Computed values

C5H2Cl2N4 (P212121, no. 19)
functional: r²SCAN
r2SCAN Eg w/o SOC: 3.52 eV

YRh6P4 (P-6, no. 174)
functional: r²SCAN
(ρλ)_max (worst transport axis): 57.6 ×10⁻¹⁶ Ω m²

MnFeCl6 (C2/m)
functional: r²SCAN+U+rVV10 shifted to the HSE06 gap
refractive index at 589 nm in a direction 30° from the a axis: 2.47
nb(589 nm): 2.48
refractive index at 589 nm at 49° to the c axis: 2.54

GdPb3 (Pm-3m)
functional: r²SCAN
avg. Im ε_inter for λ from 800 to 2500 nm: 47

TmFe4B (P6/mmm, no. 191)
functional: r²SCAN
elastic stiffness C11: 278 GPa
elastic stiffness C12: 91.5 GPa
elastic stiffness C13: 94.9 GPa
elastic stiffness C33: 310 GPa
elastic stiffness C44: 87.7 GPa

BaLaFeNbO6 (I-4)
functional: r²SCAN+U
basal-plane hole effective mass: 4.8 m0

KHoBeF6 (P21/m, no. 11)
functional: r²SCAN
elastic stiffness C11: 82.0 GPa
elastic stiffness C12: 49.2 GPa
elastic stiffness C13: 24.6 GPa
elastic stiffness C22: 130 GPa
elastic stiffness C23: 48.8 GPa
elastic stiffness C33: 75.5 GPa

TaAsO4 (C2/m, no. 12)
functional: r²SCAN+rVV10
2p orbital population per O atom (occupied states): 4.9
mean energy of the filled oxygen 2p states measured from the valence band edge: -2.91 eV

Cs2LiHfSb2 (Ibam, no. 72)
functional: r²SCAN+rVV10
average QTAIM charge of Cs: 0.68 e
average QTAIM charge of Li: 0.87 e
average QTAIM charge of Hf: 1.29 e
average QTAIM charge of Sb: -1.76 e

SrMnCr2O8 (P-3m1)
functional: HSE06
calculated energy band gap: 2.66 eV

ordered K0.4Li0.6F (Amm2, no. 38)
functional: r²SCAN
electron effective mass along b: 0.70 m0
effective electron mass in the a direction: 0.72 m0
electron effective mass along c: 0.85 m0

Na3LaHo2Te6 (C2/m, no. 12)
functional: r²SCAN+rVV10
nearest-neighbour Ho–Te distance: 3.07 Å
nearest-neighbour Na–Te distance: 3.15 Å
nearest-neighbour La–Te distance: 3.20 Å

Li4MnH6 (Im-3m, no. 229)
functional: HSE06
calculated energy band gap: 2.66 eV

Rb3Cu2PdF9 (C2)
functional: r²SCAN+U
average QTAIM charge of Rb: 0.91 e
average QTAIM charge of Cu: 1.42 e
average QTAIM charge of Pd: 1.30 e
average QTAIM charge of F: -0.76 e

Y6Au2C (P21/c, no. 14)
functional: r²SCAN
average QTAIM charge of Y: 1.46 e
average QTAIM charge of Au: -2.88 e
average QTAIM charge of C: -2.41 e

SrCaAg (Pnma, no. 62)
functional: r²SCAN
Im ε_inter at ħω = 0.5 eV: 63
Im ε_inter at ħω = 0.75 eV: 41
Im ε_inter at ħω = 1 eV: 29
Im ε_inter at ħω = 1.25 eV: 24
Im ε_inter at ħω = 1.5 eV: 17
Im ε_inter at ħω = 2 eV: 6.6

CaAgZn2Ga2 (P-3m1)
functional: r²SCAN
average QTAIM atomic volume of Ca: 14.7 Å³
average QTAIM atomic volume of Ag: 19.1 Å³
average QTAIM atomic volume of Zn: 18.0 Å³
average QTAIM atomic volume of Ga: 21.7 Å³

HfPt9Al2 (P4/mmm)
functional: r²SCAN
nearest-neighbour Pt–Al distance: 2.72 Å
shortest Pt–Pt distance: 2.75 Å
nearest-neighbour Hf–Pt distance: 2.78 Å

Cr3Si-type Nb3Sb
functional: r²SCAN
remark: metallic, and in good metals electrons carry most of the heat
κe (Wiedemann–Franz, 300 K): 11 W m-1 K-1
ratio of bulk modulus to shear modulus: 2.08
speed of longitudinal sound waves: 5.73 km s⁻¹
shear wave velocity: 3.10 km s⁻¹
Debye sound velocity vD: 3.46 km s⁻¹
Debye temperature (ΘD): 390 K
minimum lattice thermal conductivity: 0.95 W m-1 K-1
experiment: Debye temperature = 345 K (by calorimetry)

NiPd3Cu6 (P21/m, no. 11)
functional: r²SCAN
3d orbital population per Ni atom (occupied states): 9.0
barycentre of the filled part of the Ni 3d band referenced to the Fermi energy: -1.21 eV
4d orbital population per Pd atom (occupied states): 9.5
barycentre of the filled part of the Pd 4d band referenced to the Fermi energy: -2.78 eV
3d orbital population per Cu atom (occupied states): 9.8
barycentre of the filled part of the Cu 3d band referenced to the Fermi energy: -2.45 eV

Nb3Fe8Zn (R3m, no. 160)
functional: r²SCAN
(ρλ)_max (worst transport axis): 20.1 ×10⁻¹⁶ Ω m²
transport spin polarization Pt: 3 %

Zr2FeCo3 (R-3m, no. 166)
functional: r²SCAN
wavelength at the reflectance minimum: 410 nm
dip reflectivity R_dip: 57 %

Cs2Sn(IO3)6 (R-3, no. 148)
functional: r²SCAN
5p orbital population per I atom (occupied states): 2.2
mean energy of the filled iodine 5p states measured from the valence band edge: -4.79 eV
2p orbital population per O atom (occupied states): 5.0
mean energy of the filled oxygen 2p states measured from the valence band edge: -2.06 eV

CuAmCl6 (C2/m)
functional: r²SCAN+rVV10 shifted to the HSE06 gap
nb(589 nm): 2.42
refractive index at 589 nm at 53° to the c axis: 2.53
refractive index at 589 nm in a direction 34° from the a axis: 5.02